Computed values

- AgTaCl₆ (R3̄, no. 148): BEEF-vdW cell volume per atom 27.2 Å3/atom
- MnGa2Se4 (I-4), -3.6% biaxial strain in the (001) plane, other dimensions held: PET-OMat-S (machine-learned potential) lowest optical phonon frequency at Γ (imaginary shown as negative) 68.04 cm-1
- MoP₂ (C2/m, no. 12), -1.5% biaxial strain in the (001) plane: HISS computed Eg 0.00 eV; vs experimental value: unstrained MoP2 (orthorhombic Cmc21): band gap = 0 eV (metallic, no gap)
- ZnLuGaSe2STe (P1): DFT (r2SCAN) (remark: doubtful) conduction-band effective mass 0.78 m0